At the DFT (r2SCAN) level, an O self-interstitial (Oᵢ) in Cs8 O9 Sb2 (P-1) shows an O–host binding energy for a single guest atom of 1.22 eV, a ΔV on adding one O atom of 7.4 Å³ and a change in total magnetization of the cell upon insertion of one O atom of 0.00 Bohr magnetons.
According to DFT (r2SCAN), Li8 O10 P2 (C2/m) has a mass density of 2.32 g/cc, a decomposition energy (negative if stable) of 47 meV/atom and an E_coh per atom of 4.72 eV/atom.
At the r²SCAN+rVV10 level, ScMgAu2 (Fm-3m) shows a net magnetic moment μ of 0.00 Bohr magnetons per atom.
At the DFT (r2SCAN) level, Ba1 Ho2 O5 Pd1 (P4/mbm) shows an E_form of -3.00 eV/atom.
At the hybrid DFT (HSE06) level, H36 Mg15 Os6 Sb2 (P-3m1) shows a calculated smallest direct gap of 2.01 eV.
At the an optimally tuned hybrid (PBE-based) level, I2 Nb1 S2 (P-1) shows an optimally tuned short-range exact-exchange fraction of 8.5 % and a ⟨r²⟩ − ⟨r⟩² of the Wannier function used for tuning of 3.26 Å².
According to r²SCAN+rVV10, the (001) surface of HfGeSe (P4/nmm) has an E_vac − E_F of 4.72 eV.
At the DFT code (r²SCAN) level, Cu₂O grown in a hydrogen ambient (10^0 bar, 910 °C, anion share 1) with N at a doping level of 10^18 cm⁻³ and given a post-growth anneal at 600 °C (remark: hydrogen from H2 or its compound with the anion, whichever gives it the lower chemical potential) shows a log10 of the compensating charge density in e/cm³ of 16.3 and a supersaturation in energy terms of 0.285 eV.
At the r²SCAN+rVV10 level, 2H-CuInO₂ (P6₃/mmc) shows a volume of 13.5 A^3/atom. In the lab, CuInO2 (R-3m) shows a volume of 13.60 Å³/atom (diffraction).
At the r²SCAN+rVV10 level, the I1 In1 Te1(20-1) surface (P2₁/c) shows a specific surface energy of 0.18 J m-2.
According to r²SCAN with spin-orbit coupling, ΔSCF scaled to measurement, B2 Ba1 Hf1 O6 (R-3) (ion: Bi3+, site: Hf) has a position of the A absorption band of Bi³⁺ of 4.25 eV.
According to our DFT code (PBEsol), Si: the Si(001) surface with 1 B, 1 P and 1 H added, and 1 Si removed, structure f026c5 has an E − E_start of -1.13 eV.
At the DFT code (PBEsol) level, GaN: GaN with 1 C, 1 Ga and 1 O added, and 2 N removed, in charge state +1, structure 87cab4 shows an E − E_start of -0.26 eV.
At the G₀W₀@r²SCAN level, Na3NO4 (R3c) (start: r²SCAN) shows a min. E_g^dir (G0W0, r2SCAN start) of 7.61 eV and a r2SCAN-based G0W0 direct–fundamental gap difference of 0.00 eV.
According to HSE06 with charge correction, with the valence edge from PBE+U shifted to HSE06, Ca in 10 nm of Ga24In12N36 has a defect level above the VBM of 0.4990 eV.
At the DFT (r2SCAN) level, KLiZnO2 (I-4m2) shows a volume of 13.2 A^3/atom.
According to DFT (r2SCAN), Ni2Pu3B2N3 (I4/mmm) has a site magnetic moment (max.) of 4.31 Bohr magnetons, a μ_0M of 1.40 T, a magnitude of the spin polarisation of the Fermi-level density of states of 48 % and an energy by which FM order is favored over the best competing order of 15 meV per magnetic atom.
At the VASP (PBEsol) level, CuGaSe₂ doped to 10^19 cm⁻³ with lithium and prepared at a growth temperature of 700 °C, a copper share of 1 and an anion share of 1 shows a log10 of the hole concentration in cm⁻³ of 20.93, an acceptor ionization energy E_A of 0.0408 eV and a log10 of the compensating charge density in e/cm³ of 19.16.
According to DFT (r2SCAN), Ge6 Ni31 Si6 (P321) has a calculated energy band gap of 0.00 eV.
At the r²SCAN+rVV10 level, Ag1 S4 Sc1 Ti1 (Imma) shows a volume of 20.4 A^3/atom.
According to our DFT code (r²SCAN), GaAs with 40% GaP, doped with 10^17.9 cm⁻³ Be, grown at 1000 °C with anion share 0.5 has a log10 of the hole concentration in cm⁻³ of 17.83, an acceptor ionization energy E_A of 0.0278 eV and a supersaturation in energy terms of -1.25 eV.
According to DFT (r2SCAN), the (102) surface of chalcopyrite CuGaS2 (I-42d) has a specific surface energy of 0.61 J m-2.
According to r²SCAN+rVV10, RbLuZnTe3 (Cmcm) has a calculated energy band gap of 1.66 eV.
At the DFT (r2SCAN) level, Co2 Ge1 Zr1 (Fm-3m) shows a net magnetic moment μ of 0.50 Bohr magnetons per atom.
According to the study of a defect in HSE06 (on r²SCAN+rVV10's structures), a Li atom occupying a Mg lattice site (Li_Mg) in Mg2 Po1 Se1 (I-42d) has an acceptor transition level of the defect above the valence band maximum (HSE06) of 0.63 eV and a deepest defect level from the nearest band edge (HSE06) of 0.63 eV.
At the DFT (r2SCAN) level, Cu1 Ga3 Sm1 (I4mm) shows a volume of 18.0 A^3/atom. Measurements on Cu1 Ga3 Sm1 (I4mm) find a volume of 18.13 Å³/atom (293 K, diffraction).
According to our DFT code (r²SCAN), Cd-doped GaSb (10^18.82 cm⁻³) grown at 550 °C with an anion share of 0.6 (remark: an upper limit) has a log10 of the compensating charge density in e/cm³ of 12.
According to our DFT code (r²SCAN), GaSb grown in a hydrogen ambient (10^−1 bar, 400 °C, anion share 0.73) with Zn at a doping level of 10^19.51 cm⁻³ and given a post-growth anneal at 400 °C has a log10 of the hole concentration in cm⁻³ of 19.51, an acceptor ionization energy E_A of 0.0106 eV, a log₁₀(solubility/cm⁻³) of 20.63 and a supersaturation in energy terms of -0.566 eV.
According to DFT-PBEsol, MgZnSeTe on Ga3InPAs3 at +2.25% strain, cation first has an absolute value of the barrier strain of 2.96 %.
At the Quantum ESPRESSO (PBE, equivalent core) level, the Cl–Si(O)(O)–CH₂–Si–F dimer under −1% strain shows a right-atom Si 2p core level shift of 1.48 eV.
According to DFT (r2SCAN), Sr4Al5 (P-3m1) has a mass density of 3.12 g/cc, a decomposition energy (negative if stable) of 34 meV/atom, an E_coh per atom of 3.04 eV/atom and a DOS(E_F) of 0.64 per eV per atom.
At the DFT code (PBE) level, Cu/Ir(111), 150 °C, 100 Pa shows a minimum site-exchange energy with the second layer of 0.74 eV, an activation energy for O + H of 1.25 eV and a decimal logarithm of the time required for cleaning, in s of 1.69.